With DFT-HSE06, we obtain for a (100)-oriented surface of tetragonal TiBrCl (P4/nmm) (film 11.5 angstroms in thickness) a computed bandgap of 2.83 eV.
With DFT (LDA), we obtain for a film with its surfaces parallel to the (001) planes of VSi$_{2}$ (approximately 10 Å thick) a computed bandgap of 0.00 eV.
With r2SCAN+SOC, we obtain for monoclinic Rh$_{5}$Ir (C2/m) a computed bandgap of 0.00 eV.
With HSE06@PBE, we obtain for a free-standing 2D crystal of monoclinic Sn$_{2}$ZrHfS$_{8}$ (Pm) (1L nanosheet) a computed bandgap of 2.25 eV.
Calculations on monoclinic Ga$_{5}$AlAs$_{6}$ (Cm) with HSE06@PBE yield a computed bandgap of 1.06 eV.
Calculations on rhombohedral ZrCeO$_{2}$S$_{2}$ (R3m) with DFT (LDA) yield a computed bandgap of 1.03 eV.
Calculations on spinel CdY$_{2}$Se$_{4}$ with DFT-PBEsol yield a computed bandgap of 0.49 eV.
Calculations on a free-standing 2D crystal of monoclinic Bi$_{2}$Sb$_{2}$SeTe$_{5}$ (C2/m) (3L) with DFT (LDA) yield a computed bandgap of 0.32 eV.
Calculations on a free-standing 2D crystal of monoclinic SnGeSSe (Pm) (2L) with DFT-PBE yield a computed bandgap of 0.73 eV.
Calculations on a (0001)-oriented surface of rhombohedral Ag (R-3m) (film 14.0 angstroms in thickness) with DFT-PBEsol yield a computed bandgap of 0.00 eV. In the lab, bulk Ag (Fm-3m) shows a band gap of 0 eV (a metal, no gap).
With GW (G₀W₀@PBE), we obtain for monoclinic MoW$_{3}$S$_{4}$Te$_{3}$Se (Pm) a computed bandgap of 1.01 eV.
Calculations on monoclinic Ga$_{2}$In$_{2}$P$_{3}$As (Cm) with HSEsol yield a computed bandgap of 1.38 eV.
Calculations on a free-standing 2D crystal of orthorhombic SnSe (Pnma) (3L) with rev-vdW-DF2 yield a computed bandgap of 0.69 eV. In experiments on SnSe (alpha phase monolayer, staggered black-phosphorus type, Pnma), the band gap is 2.12 eV (monolayer, film, 4.2 K, scanning tunneling spectroscopy).
Calculations on tetragonal Co$_{3}$IrRu (I4mm) with DFT-PBEsol yield a computed bandgap of 0.00 eV.
Calculations on a film with its surfaces parallel to the (0001) planes of SiO$_{2}$ (roughly 7 Å in thickness, outermost O sites occupied by S) with HSE06@PBE yield a computed bandgap of 4.08 eV.
Calculations on a (111)-oriented surface of cubic Ag$_{2}$O (film 13.6 angstroms in thickness) with DFT-PBEsol yield a computed bandgap of 0.29 eV. In the lab, bulk Ag2O (Pn-3m) shows a band gap of 1.2 eV (300 K).
Calculations on monoclinic MoSeS (C2/m) with HSE06@PBE yield a computed bandgap of 1.35 eV. When MoSeS (P3m1) is measured, the optical gap is 1.78 eV (film, 1 layer, 0 K, photoluminescence of the neutral exciton).
Calculations on tetragonal InAgCs$_{2}$Cl$_{4}$F$_{2}$ (I4/mmm) with HSE06@PBE yield a computed bandgap of 2.87 eV.
Calculations on a (001)-oriented surface of cubic InTa$_{4}$Te$_{4}$Se$_{4}$ (F-43m) (film 11.2 angstroms in thickness) with DFT-PBE yield a computed bandgap of 0.00 eV.
Calculations on cubic Ca$_{4}$SiBr$_{4}$ (P-43m) with DFT-PBE yield a computed bandgap of 0.51 eV.
Calculations on a (11-20)-oriented surface of rhombohedral PbCdSTe (R3m) (film 6.3 angstroms in thickness) with DFT-PBEsol yield a computed bandgap of 1.76 eV.
Calculations on orthorhombic VTaO$_{5}$ (Pmn2$_{1}$) with DFT-HSE06 yield a computed bandgap of 3.07 eV.
Calculations on the (010) surface of Ga3AlPAs3 (Cm) (4.0 Å film) with DFT-r2SCAN yield a computed bandgap of 2.05 eV.
With DFT-r2SCAN, we obtain for a film with its surfaces parallel to the (010) planes of ordered Hf$_{0.5}$Zr$_{0.5}$Si (about 11 Å thick, orientation given in the ordered crystal's axes, with titanium in place of the outermost zirconium) a computed bandgap of 0.00 eV.